Task: estimate the mBJ result for BaTeSe (Ima2, orthorhombic).
Answer: theoretical difference between the lowest direct gap and the fundamental band gap in mBJ 0.67 eV

Q: What does r²SCAN give for BeSiP₂ (P-4m2, tetragonal)?
A: The crystallographic density Dx is 2.47 g/cc, the energy relative to competing phases is 8 meV atom⁻¹ and the cohesion energy is 4.25 eV atom⁻¹.

Q: What does PBE give for the niobium iron germanide NbFe₆Ge₆ (P6/mmm, hexagonal)?
A: The total magnetic moment per atom is 0.00 μB per atom.

Q: What does r²SCAN give for the Mn-Co-Ga compound Mn₂Co₂Ga (R-3m, rhombohedral)?
A: The total magnetic moment per atom is 0.00 μB per atom.

Task: estimate the r2SCAN+U+rVV10 result for the rubidium vanadium tungsten bromide RbVWBr₆ (P3, trigonal).
Answer: theoretical bandgap energy 3.12 eV

Q: What does r2SCAN+U+rVV10 give for Ni(OH)₃·H₂O (Pc, monoclinic)?
A: The largest local moment is 1.06 Bohr magnetons, the net magnetization is 0.18 T and the E(lowest non-FM order) − E(FM) is 3 meV per magnetic atom.

Task: estimate the r²SCAN result for Eu₂GeS₄ (P2₁, monoclinic).
Answer: formation energy from the elements -1.59 eV atom⁻¹

Task: estimate the r²SCAN result for CsRbPa2Se6 (P21/m).
Answer: formation energy from the elements -1.61 eV atom⁻¹

Q: What does r2SCAN+rVV10 give for the rubidium copper chloride Rb₃CuCl₅ (P-1, triclinic) (remark: the magnetic order is undecided)?
A: The largest local moment is 0.57 Bohr magnetons, the net magnetization is 0.05 T and the E(lowest non-FM order) − E(FM) is 0.0 meV per magnetic atom.

Q: What does r²SCAN give for the Lu-W compound LuW (Pm-3m, cubic)?
A: The average volume per atom is 21.1 Å3/atom.

Q: What does r²SCAN give for the potassium gold oxide K₄Au₂O (I4/mmm, tetragonal)?
A: The total magnetic moment per atom is 0.00 μB per atom.

Q: What does r²SCAN give for the Au-Tl compound AuTl₂ (I4/mcm, tetragonal)?
A: The bulk modulus K is 46 GPa.

Task: estimate the r²SCAN result for the rubidium sodium iridium fluoride Rb₂NaIrF₆ (Fm-3m, cubic).
Answer: theoretical bandgap energy 2.93 eV

Task: estimate the r2SCAN+U result for SmMnO₃ (samarium manganite) (R-3, rhombohedral) (remark: 4f moments left out).
Answer: largest local moment 3.76 Bohr magnetons, net magnetization 0.81 T and E(lowest non-FM order) − E(FM) 99 meV per magnetic atom

Q: What does r²SCAN give for Fe₆Ge₂B (P-62m, hexagonal)?
A: The formation energy from the elements is -0.10 eV atom⁻¹.

Q: What does r²SCAN give for Rb3GdO3 (Cmcm)?
A: The total magnetic moment per atom is 0.00 μB per atom.

Task: estimate the r2SCAN+U result for MnF₄ (manganese tetrafluoride) (I4₁md, tetragonal).
Answer: maximum spin polarization of the current over all directions 0.0 %, maximum altermagnetic spin splitting 0.00 eV, average altermagnetic spin splitting 0.000 eV and E(lowest non-altermagnetic order) − E(lowest altermagnetic order) -6.5 meV per magnetic atom

Q: What does HSE06 give for the potassium mercury oxide K₂HgO₂ (I4/mmm, tetragonal)?
A: The theoretical bandgap energy is 3.42 eV.

Q: What does r2SCAN+U give for the cesium chromium oxide CsCrO₂ (I-42d, tetragonal)?
A: The average volume per atom is 18.2 Å3/atom.

Task: estimate the DD-r2SCANH result for cotunnite-type CaCl2 (Pnma).
Answer: DD-r2SCANH minimum direct gap minus fundamental gap 0.03 eV

Task: estimate the HSEsol result for the potassium copper niobium sulfide KCu₂NbS₄ (P-42m, tetragonal).
Answer: formation energy from the elements -0.94 eV atom⁻¹

Task: estimate the r2SCAN+rVV10 result for RbCuCl₃ (rubidium copper trichloride) (I4/mcm, tetragonal).
Answer: average volume per atom 23.6 Å3/atom
Experimentally, RbCuCl3 (Pbcn) has a volume of 25.63 Å³/atom (diffraction).

Task: estimate the r²SCAN result for the rubidium arsenide Rb₃As₇ (P-1, triclinic).
Answer: ion-clamped dielectric constant (r²SCAN) 4.93

Q: What does r2SCAN+U give for the cesium iron molybdenum oxide Cs₁₂Fe₂Mo₄O₂₁ (P1, triclinic)?
A: The average volume per atom is 25.8 Å3/atom.